* zinc-blende cadmium(II) telluride (F-43m, No. 216), uniaxially strained by -1% along [001]: GGA-PBE (remark: without LO-TO splitting) maximum zone-center phonon frequency (no LO-TO splitting) 146 cm^-1 [measured: unstrained CdTe (F-43m): highest zone-centre phonon 141 cm⁻¹ (Raman scattering)]
* Ca1 Mg1 O1 S1 (Cm, No. 8): MACE-MPA-0+D3(BJ) (machine-learned potential) (remark: doubtful: the cells may differ in a second way, such as a distortion that only some of them made, so their differences needn't come from the stated change) energy relative to the ordered R3m structure 34.56 meV atom⁻¹
* Si3C (P-4m2), +1.2% biaxial strain in the (001) plane: GFN1-xTB (tight binding) lowest Γ-point phonon frequency excluding acoustic modes (imaginary reported as negative) 181.2 cm^-1
* SbFeO3 (R3m): GGA-PBEsol (remark: not the ground state) net spin moment 0.67 Bohr magnetons per atom
* Ge1 O8 Ti3 (Pm, No. 6), uniaxially strained by -2% along [010]: GGA-PBEsol strain-induced change in total energy 2.077 meV atom⁻¹, uniaxial stress (+ tensile, − compressive) -1.682 GPa
* Ag3Bi2ScSe6 (P-3m1): PET-MAD-S 1.6 (machine-learned potential) lowest Γ-point phonon frequency excluding acoustic modes (imaginary reported as negative) 15.71 cm^-1
* ZrTiSe4, sheet, +1% biaxial strain in its plane: MS2 EA 5.37 eV
* Ge2BC2 (I4/mmm): GGA-PBE computed band-gap energy 0.00 eV